Calculated properties

| Compound | Space group | Case | Functional | Remark | Result | experimental value |
|---|---|---|---|---|---|---|
| CsCl-type ScSb | - | - | GGA-PBEsol | - | N(E) within ~0.2 eV of EF 1.341 states/eV per atom; average band velocity magnitude at EF 3.082 10⁵ m/s | - |
| C8H6ClN | P-1 | - | HSE06+D3 | doubtful | hole conductivity effective mass (directional harmonic mean) 8.945 mₑ | - |
| Mg₂GaAl₃O₈ | R3m, rhombohedral | -1.2% (101̄0) biaxial strain | GGA-PBEsol | doubtful | hole conductivity effective mass (directional harmonic mean) 2.158 mₑ | - |
| Ba₂UCdO₆ | Fm3̄m, cubic | - | r²SCAN | doubtful | hole conductivity effective mass (directional harmonic mean) 1.166 mₑ | - |
| La₂NiGa₄Ge₂ | I4/mmm, tetragonal | - | MACE-MPA-0 (machine-learned potential) | without LO-TO splitting | highest-frequency Γ mode without LO–TO splitting 209 cm-1 | - |
| NiGaSi2O6 | R3 | R3 order with 23% unlike pairs | r²SCAN | - | magnetic moment per atom 0.20 Bohr magnetons per atom | - |
| Ti2Cl3Br3 | Amm2 | +3% biaxial strain in the (010) plane, other dimensions held | rev-vdW-DF2 | doubtful: the gap is so narrow that the bands may be crossed or inverted | calculated band gap 0.13 eV | - |
| HfTiZr₄Sn₄ | P4/m, tetragonal | - | GGA-PBEsol | - | formation energy from the elements -0.51 eV per atom | - |
| Ag2HgSnS4 | Ama2 | - | TASK | - | calculated band gap 0.42 eV | Ag2HgSnS4 (orthorhombic): band gap 1.45 eV (77 K) |
| CuZnF₅ | C2/m, monoclinic | lattice fixed to that of CuHgF₅ | GGA-PBEsol | - | magnetic moment per atom 0.15 Bohr magnetons per atom | - |
| V₃Ta₅ | P4/mmm, tetragonal | -1% (001) biaxial strain | GGA-PBEsol | - | volume 15.7 A^3/atom | - |
| TiVSn2S8 | P-3m1 | - | LDA | - | N(E) within ~0.4 eV of EF 0.318 states/eV per atom; spin polarisation in the vicinity of the Fermi level 47.46 %; largest atomic spin magnetic moment 1.023 μB | - |
| CH4N2O | Pnma | - | mBJ | - | effective mass of electrons 5.60 mₑ | - |
| CoPtPdSi₃ | P4mm, tetragonal | under 5 GPa pressure | r²SCAN | - | lattice parameter a 2.869 Å; c lattice constant 9.155 Å; ρ_calc 9.796 g/cm3; average nearest-neighbor distance 2.498 Å; smallest first-neighbour distance of cobalt 2.384 Å; first-shell Co bond distance (max.) 2.395 Å | - |
| Ta3W3Mo2 | Immm | -2.4% uniaxial strain along [001] | HISS | - | volume 16.2 A^3/atom | - |
| Pb₂FeTaO₆ | P4/mmm, tetragonal | - | SevenNet-0 (machine-learned potential) | not the ground state; without LO-TO splitting | highest-frequency Γ mode without LO–TO splitting 650 cm-1 | - |
| cubic Pb₂ScNbO₆ | - | - | MS2 | - | calculated band gap 2.58 eV | Pb2ScNbO6 (alloy, Pm-3m): band gap 3.2 eV (optical absorption edge) |
| Sr₂TeSe₂ | I4/mmm, tetragonal | - | SG4 | - | photon energy at which the absorption coefficient reaches 10 μm⁻¹ 1.879 eV; reflectivity at 589 nm 32.92 %; n at 589 nm 3.583; optical constant k at λ = 589 nm 0.600; n at 193 nm 1.599; optical constant k at λ = 193 nm 1.771 | - |
| Pb₄HgS₃Se₂ | I4mm, tetragonal | - | PET-OMat-S (machine-learned potential) | without LO-TO splitting | highest-frequency Γ mode without LO–TO splitting 184 cm-1 | - |
| Al₂Se₃ | Pna2₁, orthorhombic | +1.6% axial strain along [100] at fixed cross-section | r²SCAN | - | effective mass of electrons 0.17 mₑ | - |
| In3Al2N4Sb | R3m | at 4.5 GPa | r²SCAN | - | lattice parameter a 3.484 Å; c lattice constant 45.66 Å; ρ_calc 5.981 g/cm3; average nearest-neighbor distance 2.094 Å; smallest first-neighbour distance of nitrogen 1.816 Å; first-shell N bond distance (max.) 2.241 Å | - |
| orthorhombic-I ZrO₂ | - | - | GW (G0W0@HSE06) | - | calculated smallest direct gap 5.895 eV | ZrO2 (monoclinic, P21/c): smallest direct gap 5.3 eV (electron energy loss spectroscopy) |
| AgBC₄As₄ | P4̄3m, cubic | - | GW (G0W0@HSE06) | - | calculated smallest direct gap 5.008 eV; median photon energy hν for optical transitions 6.651 eV | - |
| Sn₄Ge₄SeSTe₆ | P1̄, triclinic | - | PET-MAD-S 1.6 (machine-learned potential) | - | volume 28.2 A^3/atom | - |